Task: estimate the HSEsol result for CsLuPoTe (space group I2_12_12_1).
Answer: net magnetic moment μ 0.00 μB per atom

Task: estimate the DFT-r2SCAN result for KNiH3 (space group Pm-3m).
Answer: largest atom-resolved magnetic moment 1.11 μB, J_s 0.00 T and energy of the lowest non-ferromagnetic order relative to the ferromagnetic state -228 meV per magnetic atom

Q: What does DFT-PBEsol give for PbPdF6 (space group R-3)?
A: The mean atomic volume is 13.0 A^3/atom.

Q: What does DFT-r2SCAN give for BaCdH4 (space group I-42m)?
A: The mean atomic volume is 17.6 A^3/atom.

Task: estimate the r2SCAN+U result for RbCuCoF6 (space group Cc).
Answer: D_calc 3.99 g/cm^3

Q: What does DFT-r2SCAN give for Li2Eu2SbAs (space group P2_1/m)?
A: The largest atom-resolved magnetic moment is 6.88 μB, the J_s is 1.14 T, the magnitude of the spin polarization at the Fermi level is 100 % and the energy of the lowest non-ferromagnetic order relative to the ferromagnetic state is 8 meV per magnetic atom.

Task: estimate the an optimally tuned hybrid with spin-orbit coupling result for Rb3KNa2P2 (space group P3m1).
Answer: theoretical band-gap energy 1.26 eV

Q: What does DFT-r2SCAN give for TlBa2IO6 (space group Fm-3m)?
A: The D_calc is 6.87 g/cm^3, the formation energy with respect to competing phases is 101 meV per atom and the cohesive energy per atom is 4.11 eV per atom.

Task: estimate the DFT-r2SCAN result for ScRu2P2 (space group I4/mmm).
Answer: mean atomic volume 14.7 A^3/atom

Q: What does DFT-r2SCAN give for NaMoSi2O6 (space group I41/acd)?
A: The net magnetic moment μ is 0.00 μB per atom.

Q: What does r2SCAN+rVV10 give for Rb2KVCl5 (space group P4/mmm)?
A: The net magnetic moment μ is 0.00 μB per atom.

Q: What does DFT-r2SCAN give for VWC2 (space group R-3m)?
A: The D_calc is 11.09 g/cm^3, the formation energy with respect to competing phases is 236 meV per atom, the cohesive energy per atom is 7.12 eV per atom and the total density of states (TDOS) at E_F is 0.51 per eV per atom.

Task: estimate the DFT-HSE06 result for sodium monogermanide (space group C2/c).
Answer: theoretical band-gap energy 1.14 eV

Q: What does r2SCAN+U give for Cs2CrVCl6 (space group C2/m) (remark: the magnetic order is undecided)?
A: The largest atom-resolved magnetic moment is 3.43 μB, the J_s is 0.04 T and the energy of the lowest non-ferromagnetic order relative to the ferromagnetic state is -69 meV per magnetic atom.

Q: What does DFT-r2SCAN give for antimonic oxide (space group P-1)?
A: The net magnetic moment μ is 0.00 μB per atom.

Task: estimate the DFT-r2SCAN result for Lu2Ni9AlH (space group Amm2).
Answer: D_calc 9.43 g/cm^3, formation energy with respect to competing phases 34 meV per atom, cohesive energy per atom 4.73 eV per atom and total density of states (TDOS) at E_F 0.61 per eV per atom

Q: What does DFT-HSE06 give for FeNbI6 (space group P-31m)?
A: The E_g (HSE06) is 1.04 eV.

Task: estimate the DFT-r2SCAN result for Fe3Sn (space group Pm-3m).
Answer: bulk modulus K 140 GPa

Q: What does DFT-HSE06 give for CaBe2F6 (space group P2)?
A: The mean atomic volume is 11.5 A^3/atom.

Task: estimate the r2SCAN+U result for Y2Mo2O7 (space group I4_1/a).
Answer: mean atomic volume 12.4 A^3/atom
Experimentally, Y2Mo2O7 (Fd-3m) has a volume of 12.17 Å³/atom (diffraction).

Q: What does DFT-r2SCAN give for CsFe(CO3)2 (space group I-42d)?
A: The largest atom-resolved magnetic moment is 3.84 μB, the J_s is 0.00 T and the energy of the lowest non-ferromagnetic order relative to the ferromagnetic state is -65 meV per magnetic atom.

Task: estimate the DFT-r2SCAN result for C14 TaCr2.
Answer: shear modulus μ 88 GPa and Young modulus 237 GPa

Task: estimate the DFT-PBE result for C40 tantalum disilicide.
Answer: mean atomic volume 14.7 A^3/atom
Measurements on it find a volume of 14.47 Å³/atom (diffraction).

Task: estimate the DFT-r2SCAN result for GdSc2GaAl (space group P42nm).
Answer: largest atom-resolved magnetic moment 7.63 μB, J_s 1.04 T and magnitude of the spin polarization at the Fermi level 5 %

Task: estimate the DFT-r2SCAN result for Li2TiSe3 (space group C2/m).
Answer: mean atomic volume 19.1 A^3/atom

Q: What does r2SCAN+U give for Rb2MnGeCl6 (space group Fm-3m)?
A: The D_calc is 3.10 g/cm^3 and the formation energy with respect to competing phases is 39 meV per atom.

Task: estimate the DFT-r2SCAN result for Li5NBr2 (space group Immm).
Answer: mean atomic volume 17.2 A^3/atom

Q: What does DFT-r2SCAN give for LaMn6SiO12 (space group R-3)?
A: The mean atomic volume is 10.2 A^3/atom.

Task: estimate the DFT-r2SCAN result for CaPtAs (space group I4_1md).
Answer: D_calc 8.00 g/cm^3, cohesive energy per atom 4.69 eV per atom and total density of states (TDOS) at E_F 0.35 per eV per atom

Q: What does DFT-PBE give for La3Au3Sb4 (space group I-43d)?
A: The net magnetic moment μ is 0.00 μB per atom.

Q: What does DFT-r2SCAN give for VIrB (space group P-62m) (spin-unpolarized)?
A: The bulk modulus K is 302 GPa.

Q: What does r2SCAN+rVV10 give for Ir3TeBr7 (space group R3m)?
A: The mean atomic volume is 26.4 A^3/atom.